DFT results

Crystal & Space group & System & Method & Remark & Result & experiment \\
\hline
PbSnO2 & - & sheet, +1.5% uniaxial strain along a shortest lattice vector & DFT-r2SCAN & doubtful & electron affinity χ 3.1 eV & - \\
Ga2NAs & P3m1 & -1.2% biaxial strain in the (0001) plane & DFT-r2SCAN & - & total energy per atom referenced to zero strain 3.251 meV per atom; average in-plane stress (tensile positive) -2.594 GPa & - \\
LuIn₃ & Pm-3m, #221 & - & DFT-PBE & - & N(E) within ~0.2 eV of E_F 0.423 states/eV per atom; Voigt–Reuss–Hill shear modulus 23.81 GPa; polycrystalline Young's modulus (Hill) 62.59 GPa; elastic stiffness c11 85.69 GPa; elastic stiffness c12 41.50 GPa; elastic stiffness c44 25.02 GPa & - \\
Th₅Sb₃ & P6₃/mcm, #193 & - & r²SCAN+D3(BJ)-ATM & - & average volume per atom 30 Å^3/atom & - \\
InGa₂AlO₆ & R3, #146 & uniaxial strain ∥ [0001]: +2% & HSE06@PBE & - & calculated minimum direct band gap 3.971 eV & - \\
2H-carborundum & - & - & WC & without LO-TO splitting & highest Γ-point phonon frequency 824 1/cm & SiC (3-layer polytype, F-43m): highest zone-centre phonon = 795 cm⁻¹ (Raman) \\
Fe₆PtNi & P4/mmm, #123 & - & DFT-PBEsol & - & average volume per atom 12 Å^3/atom & - \\
In₂GaAl₃As₆ & P3m1, #156 & - & DFT-PBE & - & Voigt–Reuss–Hill shear modulus 32.99 GPa; polycrystalline Young's modulus (Hill) 83.36 GPa; elastic stiffness c11 106.1 GPa; elastic stiffness c12 39.45 GPa; elastic stiffness c13 27.77 GPa & - \\